{"formula": "SnGe2Se3", "sg": "Cm", "case": "(010) surface, 6.0 Å film", "xc": "LDA", "electron affinity [eV]": 4.3}
{"formula": "Ge₂SSe", "sg": "Pmc2₁", "case": "two-dimensional (2D) nanosheet, 3 layers", "xc": "rev-vdW-DF2", "remark": "doubtful", "electron affinity [eV]": 3.7}
{"formula": "MoWS₂Se₂", "sg": "Cm", "case": "two-dimensional (2D) nanosheet, 1 layer", "xc": "PBEsol", "electron affinity [eV]": 3.8}
{"formula": "GeCrTe₃", "case": "two-dimensional (2D) nanosheet", "xc": "PBE", "electron affinity [eV]": 4.6}
{"formula": "wulfenite (PbMoO4)", "sg": "I41/a", "case": "(001) surface, 15.4 Å film", "xc": "rev-vdW-DF2", "electron affinity [eV]": 4.7}
{"formula": "Mg2CdZnO4", "sg": "P3m1", "case": "(11-20) surface, 4.9 Å film", "xc": "PBE", "electron affinity [eV]": 3.7}
{"formula": "NaSbSeTe", "sg": "Pmn2₁", "case": "two-dimensional (2D) nanosheet, 1 layer", "xc": "PBE+D3(BJ)", "electron affinity [eV]": 4.2}
{"formula": "GaInSSe", "sg": "R3m", "case": "two-dimensional (2D) nanosheet, 1 layer", "xc": "PBE+D3(BJ)", "remark": "doubtful", "electron affinity [eV]": 4.5}
{"formula": "Sn₂KAsBr₂(11-20)", "sg": "P-6m2", "case": "6.3 Å film", "xc": "PBE", "electron affinity [eV]": 4.1}
{"formula": "monoclinic HfO₂(001)", "sg": "P2₁/c", "case": "10.3 Å film", "experiment": "HfO2 (phase not stated): electron affinity = 2.7 eV", "xc": "PW91", "electron affinity [eV]": 3.1}
{"formula": "Mg₄SSe₃(11-20)", "sg": "P-6m2", "case": "6.7 Å film", "xc": "PBEsol", "electron affinity [eV]": 3.2}
{"formula": "AlGaInP₃(11-20)", "sg": "P3m1", "case": "5.9 Å film", "xc": "PBE", "electron affinity [eV]": 4.8}
{"formula": "GeSi₃(11-20)", "sg": "P3m1", "case": "9.6 Å film, hydrogen-capped", "xc": "PBE", "electron affinity [eV]": 3.3}
{"formula": "Li3PS2Se2", "sg": "Fmm2", "case": "(110) surface, 11.6 Å film", "xc": "HSE06@PBE", "remark": "doubtful: the step to a band edge, which was taken from another method's bands, may not hold here", "electron affinity [eV]": 3.4}
{"formula": "chalcopyrite GaCuS₂(110)", "case": "3.8 Å film", "xc": "r²SCAN", "electron affinity [eV]": 3.3}
{"formula": "wurtzite InAs", "sg": "P63mc", "case": "(11-20) surface, 4.3 Å film", "experiment": "InAs (phase not stated): electron affinity = 4.9 eV (vacuum-cleaved surface)", "xc": "r²SCAN", "electron affinity [eV]": 3.5}
{"formula": "gamma-InSe", "sg": "R3m", "case": "sheet, 2 layers", "experiment": "InSe (layered, R3m): electron affinity = 4.45 eV (few layers)", "xc": "HSE06@PBE", "electron affinity [eV]": 4.4}
{"formula": "stishovite (SiO₂)", "sg": "P4₂/mnm", "case": "(110) surface plane, 11.9 Å film", "experiment": "SiO2 (phase not stated): electron affinity = 0.9 eV", "xc": "HSE06@PBE", "electron affinity [eV]": 3.4}
{"formula": "rutile GeO2", "sg": "P42/mnm", "case": "(001) surface, 7.2 Å film", "xc": "r²SCAN", "electron affinity [eV]": 6.1}
{"formula": "ZrBaO₃(100)", "sg": "I4/mcm", "case": "6.0 Å film", "xc": "PBE0@PBE", "electron affinity [eV]": 0.7}
{"formula": "SnSiO4", "sg": "Cmmm", "case": "(010) surface, 6.5 Å film", "xc": "HSE06@PBE", "electron affinity [eV]": 5.7}
{"formula": "SnSSe", "sg": "Cm", "case": "two-dimensional (2D) nanosheet, 2 layers", "xc": "HSE06@PBE", "remark": "doubtful", "electron affinity [eV]": 4.9}
{"formula": "Sb₂Se₃", "sg": "Pnma", "case": "two-dimensional (2D) nanosheet, 3 layers", "experiment": "Sb2Se3 (Pnma): electron affinity = 4.15 eV", "xc": "LDA", "electron affinity [eV]": 4.5}
{"formula": "roquesite (InCuS₂)", "case": "(110) surface plane, 3.9 Å film", "experiment": "InCuS2 (chalcopyrite, I-42d): electron affinity = 4.04 eV", "xc": "PBE+D3", "electron affinity [eV]": 4.0}